Computed values

When SnSi₄GeC₆ in Cm is calculated with GGA-PBEsol, the energy of mixing from SnSi5C6 and SnGe5C6 in the Cm structure is 8.844 meV/atom.

We ran DFT-LDA on the rutile SnO₂(001) surface in P4₂/mnm (4.9 Å film) and found that its electron affinity is 6.11 eV. Experimentally, SnO2 (P42/mnm) has an electron affinity of 4.45 eV.

We ran GGA-PBE on Te-site Cl (Cl(Te)) (2-fold site) in CdHg₂Te₃ in C2 (8.33% Cl) and found that its computed widest gap near the Fermi level is 0.435 eV and its computed gap between filled and empty levels is 0.000 eV.

When the Ru₂Ir(001) surface in C2/m (18.7 Å film) is calculated with GGA-PBE, the density of states within about 0.2 eV of the Fermi level is 1.016 states/eV per atom.

When Zn-site Ni (Ni(Zn)) in Zn₂Al₅ in C2/m (1 in 10) is calculated with GGA-PBE, the density of states within about 0.4 eV of the Fermi level is 0.374 states/eV per atom.

We ran GGA-PBEsol on the ZnWO₄(001) surface in P2/c (5.0 Å film) and found that its computed smallest direct gap is 3.591 eV.

We ran SevenNet-l3i5 (machine-learned potential) on the ilmenite-type MgSnO₃(0001) surface (18.8 Å film) and found that its surface energy is 0.84 J/m2.

We ran vdW-DF-C09 on NiAs-type PtSb in P63/mmc and found that its density of states within about 0.2 eV of the Fermi level is 0.481 states/eV per atom and its mean Fermi velocity is 7.506 10⁵ m/s.

We ran MACE-MPA-0 (machine-learned potential) on Ni2GeSi in Pmm2 and found that its shear modulus (Hill average) is 54.74 GPa, its Young's modulus (Hill average) is 147.1 GPa, its elastic constant C11 is 169.9 GPa, its elastic constant C12 is 145.2 GPa, its elastic constant C13 is 112.1 GPa and its elastic constant C33 is 384.7 GPa.

When SnSi3C4 in P3m1 is calculated with GGA-PBEsol, the volume is 11.7 Å³/atom.

We ran GGA-PBE on the (10-10) surface of PtTe in P63/mmc (14.6 Å film) and found that its computed band gap is 0.00 eV. As measured, bulk PtTe (R-3m) has a band gap of 0 eV (a metal, no gap).

We ran GGA-PBE on the half-Heusler ScAuSn(110) surface in F-43m (6.9 Å film) and found that its mean distance to the nearest neighbour is 2.799 Å, its distance between the film's outermost nuclei is 5.151 Å and its shortest distance between two atoms is 2.728 Å.

When LaHg₂ in P6/mmm is calculated with DFT-LDA, the density of states within about 0.2 eV of the Fermi level is 0.658 states/eV per atom and the mean Fermi velocity is 5.838 10⁵ m/s.

We ran GGA-PBEsol on Y substituting for Ca (site 1 of 2) in Ca2WMoO8 in C2 (1 in 4) (remark: doubtful: it includes the strain energy of another functional's geometry) and found that its substitution energy is -0.26 eV.

We ran GGA-PBEsol on NbSbF in R3m and found that its density of states within about 0.2 eV of the Fermi level is 0.433 states/eV per atom and its mean Fermi velocity is 4.943 10⁵ m/s.

We ran GGA-PBE on Ta-site W (W(Ta)) in ilmenite-type LiTaO₃ in R-3 (25% W) and found that its lattice constant a is 5.249 Å, its lattice constant c is 14.41 Å, its mean distance from the doped site to its 6 nearest neighbours is 2.002 Å and its change in volume per atom is -0.806 %.

When the GaAlTeO₆(100) surface in P-42₁m (9.1 Å film) is calculated with HSE06@PBE, the computed band gap is 2.74 eV.

We ran GGA-PBEsol on the IrPdSi₂(100) surface in Pmn2₁ (8.7 Å film) and found that its surface energy is 2.12 J/m2.

When cubic SrTiO₃ is calculated with GGA-PBE, the volume is 12.2 Å³/atom. Experiment gives SrTiO3 (Pm-3m) a volume of 11.85 Å³/atom (diffraction).

When the (001) surface of Si in Ia-3 (13.3 Å film, hydrogen-capped) is calculated with HSE06 hybrid DFT, the computed band gap is 0.53 eV. Measurements on bulk Si (Ia-3) find a band gap of 0.03 eV (far-infrared transmission).

We ran GGA-PBE on a neutral F vacancy in InHF2 in P4/mmm (32-atom cell) and found that its mean outward shift of the defect site's first shell of neighbours is 0.050 Å and its largest shift of a host atom is 0.350 Å.

We ran GGA-PBE on C substituting for N (site 3 of 8) in GeSi2N4 in Pm (12.5% C) and found that its computed widest gap near the Fermi level is 1.963 eV and its computed gap between filled and empty levels is 0.201 eV.

We ran DFT-LDA on GaAl2SbAs2 in F222 and found that its hole mass (harmonic mean over directions) is 0.109 m_e.

We ran GGA-PBEsol on Hf substituting for La in LaLuF6 in P2/m (1 in 4) and found that its net spin moment of the cell is 1 μB and its largest spin moment on one atom is 0.303 μB.

When FePtGa2 in P4/mmm is calculated with GGA-PBE (remark: doubtful), the density of states within about 0.2 eV of the Fermi level is 0.299 states/eV per atom.

We ran r2SCAN meta-GGA on ordered Sn₀.₂₅Si₀.₂₅Ge₀.₅ in R3m (remark: doubtful) and found that its density of states within about 0.2 eV of the Fermi level is 0.022 states/eV per atom.

When Al₆P₃SbAs₂ in Pm is calculated with r2SCAN meta-GGA, the mean electron effective mass is 0.30 m_e.

We ran GGA-PBEsol on Cd-site Bi (Bi(Cd)) in ordered Cd₀.₅Zn₀.₅O in P3m1 (1 in 9) and found that its substitution energy is 0.24 eV.

We ran HSE03 on half-Heusler HfNiSi and found that its computed smallest direct gap is 1.415 eV.

We ran r2SCAN meta-GGA on the (11-20) surface of In2Al3As5 in R3m (8.3 Å film) and found that its ionization energy is 5.44 eV.

We ran PBEsol+D3(BJ) on a neutral P monovacancy (V(P)) (site 3 of 7) in Ga₄Al₄P₇As in P3m1 (48-atom cell, from the pure elements) (remark: doubtful: it includes the strain energy of another functional's geometry) and found that its formation energy is 3.51 eV.

When Sb-site Ge (Ge(Sb)) (site 3 of 3) in In₄Al₂As₃Sb₃ in P3m1 (1 in 9) is calculated with GGA-PBEsol, the lattice constant a is 4.351 Å, the lattice constant c is 21.34 Å, the mean distance from the doped site to its 4 nearest neighbours is 2.506 Å and the change in volume per atom is -1.524 %.